Simulation summary

crystal; symmetry; system; method; remark; result; observed
Cs₂GaBSe₆; P2₁, No. 4; -; PBE; -; "mh* (harmonic average over directions) 1.665 mₑ; energy relative to the composition-weighted average of CsBSe₃ and CsGaSe₃ in their P21/c forms 3.402 meV/atom"; -
zirconium titanate (ZrTiO₄); C2/m, No. 12; (100) face, 6.1 Å slab; rigid-ion Morse (force field); -; surface formation energy 1.1 J/m2; -
Al₆PAs₂Sb₃; Pm, No. 6; -; PBE; -; "ρ_calc 3.741 g/cc; avg. NN distance rNN 2.511 angstrom; cell parameter a 5.919 angstrom; length of lattice vector b 4.202 angstrom; cell length c 12.64 angstrom; conventional unit-cell parameter β 90.02 deg"; -
scandium indium nitride (Sc₂InN₃); P3̄m1, No. 164; neutral N vacancy defect (site 4 of 4), supercell size: 36 atoms, reference: pure elements; PET-OMat-S (machine-learned potential); -; ΔEf 1.2 eV; -
gallium aluminum antimonide (Ga₂Al₃Sb₅); C2, No. 5; (100) face, 14.6 Å slab; PW91; -; computed min. direct gap 0.463 eV; -
alpha-cesium bifluoride(100) surface; -; 6.1 Å slab; PBEsol; -; surface formation energy 0.2 J/m2; -
SnSiGe₂; Pmn2₁, No. 31; -; r²SCAN; -; mean atomic volume 25 Å³/atom; -
CdI2-type tin diselenide; -; atomically thin sheet, 3L; RPBE+D3; -; CBM depth below vacuum 5.3 eV; SnSe2 (P-3m1): electron affinity = 5.18 eV (n-type)
InGaNAs(112̄0) surface; R3m, No. 160; 3.7 Å slab; r2SCAN+D3(BJ); -; IP 5.4 eV; -
manganese ruthenium oxide (MnRuO₃); R3c, No. 161; -; r²SCAN; doubtful; magnetic moment per atom 0.6 Bohr magnetons per atom; -
titanium tin selenide (TiSnSe₄); C2/m, No. 12; atomically thin sheet, 2L; LDA; -; electron work function 5.9 eV; -
Pt₃TeS₂Se₃; -; atomically thin sheet; GLLB-SC; -; computed band-gap energy 2.0 eV; -
Sn₂GeSiO₈; I4̄, No. 82; -; BLYP; -; "computed widest band gap in the vicinity of the Fermi level 1.143 eV; computed HOMO-LUMO energy gap ΔEHL 1.143 eV"; -
β-gallium selenide; -; atomically thin sheet, 1L; PBE0@PBE; -; computed band-gap energy 3.6 eV; GaSe (P63/mmc): optical gap = 3.3 eV (nanostructure, 1 layer, cathodoluminescence)
Hf₄S₂Se₃Te₃; P3m1, No. 156; Bi dopant on a Se site (site 1 of 3), site fraction 1/9; optB88-vdW; -; N(E) within ~0.4 eV of EF 0.276 states/eV per atom; -
zirconium titanium nitride (ZrTi₂N₃); I4/mmm, No. 139; Sn dopant on a Ti site, site fraction 1/10; LDA; -; N(E) within ~0.4 eV of EF 0.387 states/eV per atom; -
beryllium lanthanum yttrium arsenide (Be₃LaYAs₄); P6̄m2, No. 187; -; MACE-MPA-0 (machine-learned potential); -; "arithmetic mean of the Voigt and Reuss shear moduli 32.76 GPa; VRH-averaged elastic modulus E 83.04 GPa; C11 113.6 GPa; C12 38.41 GPa; C13 28.27 GPa; C33 119.0 GPa"; -
hafnium zirconium selenide (HfZrSe₄); -; neutral Hf antisite on the Zr site in a sheet, calculated in a cell of 36 atoms; HSE06; -; "computed widest band gap in the vicinity of the Fermi level 1.080 eV; computed HOMO-LUMO energy gap ΔEHL 1.080 eV"; -
WMoGeSi3; P4mm; -; LDA; -; N(E) within ~0.4 eV of EF 0.158 states/eV per atom; -
NbSiC₂; P3m1, No. 156; W dopant on a Nb site (site 1 of 2), site fraction 1/8; AM05; doubtful: it includes the strain energy of another functional's geometry; energy of substitution 0.6 eV; -
pyrite-type tin dioxide; Pa3̄, No. 205; Cr dopant on a Sn site, site fraction 1/8; PBEsol; -; "cell parameter a 5.069 angstrom; mean dopant–neighbour distance over the 6 closest atoms 1.960 angstrom; relative change in volume per atom -2.817 %"; -
Ge₃Si₃N₈; Imm2, No. 44; neutral O interstitial, supercell size: 28 atoms, reference: pure elements; BLYP+D3; doubtful: it includes the strain energy of another functional's geometry; ΔEf 2.1 eV; -
tin germanide (Sn₅Ge); P1, No. 1; In dopant on a Sn site (site 8 of 10), site fraction 1/20; MACE-MPA-0 (machine-learned potential); -; energy of substitution 0.1 eV; -
PbCdSSe(101̄0) surface; P6₃mc, No. 186; 10.7 Å slab; PET-OMat-S (machine-learned potential); -; surface formation energy 0.1 J/m2; -